First-principles data

MACE-MPA-0 (machine-learned potential) predicts that trigonal YGaN₂ (P-3m1, #164) has a volume of 12.3 Å³ per atom.
DFT (PBEsol) gives Ca3PdGa3Sn2 (P-62m) a volume of 22.2 Å³ per atom.
r2SCAN meta-GGA predicts that tetragonal Sc₂Pt₈As (P4/mmm, #123) has a volume of 16.1 Å³ per atom.
r2SCAN meta-GGA predicts that orthorhombic ReTiSe₄ (Cmmm, #65) has a volume of 21.6 Å³ per atom.
DFT (PBEsol) gives hexagonal Mn₃N (P6₃22, #182) a volume of 9.4 Å³ per atom.
DFT (PBEsol) predicts that orthorhombic ScCu₃O₆ (Cmmm, #65) has a volume of 10.1 Å³ per atom.
r2SCAN meta-GGA gives orthorhombic TaWMo₄CuIr (Pmm2, #25) a volume of 15.3 Å³ per atom.
PET-MAD-S 1.6 (machine-learned potential) gives monoclinic ordered PbSr₀.₅Ca₀.₅Se₂ (P2/m, #10) a volume of 29.2 Å³ per atom.
PET-OMAD-S (machine-learned potential) predicts that trigonal ordered W₀.₅Mo₀.₅O₃ (P3m1, #156) has a volume of 14.0 Å³ per atom.
r2SCAN meta-GGA gives tetragonal Sc₄Sb₂PS (P4/mmm, #123) a volume of 22.0 Å³ per atom.
r2SCAN meta-GGA gives Na2NiO2 (Immm) (-1.5% biaxial strain in the (100) plane) a volume of 11.8 Å³ per atom. Experimentally, unstrained Na2NiO2 (Cmc21) has a volume of 11.84 Å³/atom (diffraction).
r2SCAN meta-GGA gives Sc3In3Sb2Te4 (P-1) a volume of 29.3 Å³ per atom.
HISS gives orthorhombic W₂MoCo₃ (Pmm2, #25) (+2.4% biaxial strain in the (010) plane) a volume of 12.9 Å³ per atom.
DFT (PBEsol) predicts that tetragonal VW₂Pd₁₂ (I4/m, #87) has a volume of 14.4 Å³ per atom.
DFT (PBEsol) predicts that rhombohedral CdHg₃Zn₃Se₇ (R3m, #160) has a volume of 26.0 Å³ per atom.
MACE-MPA-0 (machine-learned potential) predicts that tetragonal Sc₅RhPd₄ (P4/mmm, #123) (-2% biaxial strain in the (100) plane) has a volume of 17.6 Å³ per atom.
MACE-MPA-0 (machine-learned potential) gives monoclinic Ag₇AuAl₂Sb (Cm, #8) a volume of 18.2 Å³ per atom.
HSE06 hybrid DFT predicts that K2LiTiCl6 (P-3m1) has a volume of 26.1 Å³ per atom.
r2SCAN+D3(BJ) gives rhombohedral CuSnS₃ (R-3, #148) a volume of 20.7 Å³ per atom.
GFN1-xTB (tight binding) predicts that monoclinic ordered WS₀.₇₅Se₁.₂₅ (Pm, #6) (remark: doubtful: it relaxed to a cell whose proportions differ from the given one's by over 8%) has a volume of 18.0 Å³ per atom.
r2SCAN+D3(BJ) predicts that CdI2-type hafnium ditelluride has a volume of 30.7 Å³ per atom.
r2SCAN+D3(BJ) gives monoclinic C₈H₇SbSe₂ (P2₁, #4) a volume of 13.8 Å³ per atom.
DFT (PBEsol) predicts that Pd2SSe (P-4m2) has a volume of 19.8 Å³ per atom.
r2SCAN meta-GGA gives hexagonal ordered Hf₀.₅Zr₀.₅ (P-6m2, #187) (+3% biaxial strain in the (0001) plane) a volume of 23.8 Å³ per atom.